First-principles data

CaSn2P2 (space group P63/mmc) / HSE / computed least direct gap 1.49 eV
Mn2Co3Sb (space group P-3m1) / r²SCAN / formation energy -0.17 eV per atom
Li2ScInBr6 (space group P21) / r²SCAN+rVV10 / magnetic moment 0.00 μB per atom
LiEu3N2 (space group R-3m) / the Hubbard-I limit (on PBEsol, with multiplets scaled to measurement) / f ion's valence in the Hubbard-I limit 3 / energy to bring an electron from the filled bands into the f shell, in the Hubbard-I limit 0.0 eV
Pb4O(SO4)3 (space group I-4) / GGA-PBE / computed least direct gap 3.94 eV
Ta3B8 (space group P6/mmm) / r²SCAN / volume 9.6 Å³ per atom
Tl2PrAg3Te4 (space group Pnma) / HSE (remark: 4f levels left out) / computed least direct gap 1.46 eV
Li2SiTeO6 (space group Pnn2) / r²SCAN+rVV10 / volume 9.2 Å³ per atom
LiFe5O8 (space group P1) / r²SCAN / formation energy -1.65 eV per atom
K2Np3O10 (space group I4/mmm) / r²SCAN / magnetic moment 0.00 μB per atom
Mg2Ni6B (space group P4/mmm) / r²SCAN / largest atomic moment 0.31 μB / magnetisation 0.08 T / size of the spin polarisation at Fermi level 78 % / lead of parallel spins over the best other order 4 meV per magnetic atom
Ni7As (space group Fm-3m) / GGA-PBE / largest atomic moment 0.57 μB / magnetisation 0.32 T / size of the spin polarisation at Fermi level 57 % / lead of parallel spins over the best other order 9 meV per magnetic atom
Cs2AgAuS2 (space group Pmma) / r²SCAN+rVV10 / formation energy -0.85 eV per atom
CrAsO3 (space group P-31c) / r²SCAN+rVV10 / shear modulus 32 GPa / Young's modulus 78 GPa
Hf2ON2 (space group P-3m1) / GGA-PBE / density 11.01 g/cm³ / cohesive energy 7.31 eV/atom
Li8Tc6O25 (space group P1) / r²SCAN / density 3.58 g/cm³ / energy above competing phases 29 meV/atom / cohesive energy 4.90 eV/atom
YNiBC (space group P4/nmm) / r²SCAN+rVV10 / magnetic moment 0.00 μB per atom
VP2 (space group C2/m) / r²SCAN / density 4.59 g/cm³ / energy above competing phases -4 meV/atom / cohesive energy 4.47 eV/atom / states at Fermi level 0.11 per eV per atom; vs expt.: density = 4.557 g/cm³ (X-ray)
EuTe (europium(II) telluride) (space group P63/mmc) / GGA-PBE / density 6.56 g/cm³ / energy above competing phases 33 meV/atom / cohesive energy 3.84 eV/atom / states at Fermi level 0.29 per eV per atom; vs expt.: EuTe (Fm-3m): density = 6.461 g/cm³
Ca(BF4)2 (space group P21) / HSE / computed band gap 10.78 eV
Hf3SiC2 (space group P63/mmc) / r²SCAN / magnetic moment 0.00 μB per atom
ordered Cd0.5Zn0.5Cl2 (space group Fd-3m) / r²SCAN+rVV10 / volume 27.4 Å³ per atom
BiNi2BP2O10 (space group P21/m) / r²SCAN+U / density 5.39 g/cm³ / energy above competing phases -7 meV/atom; vs expt.: BiNi2BP2O10 (phase not stated): density = 5.37 g/cm³ (single crystal, calculated from X-ray cell)
BiBO3 (bismuth orthoborate) (space group P21/c) / HSE / magnetic moment 0.00 μB per atom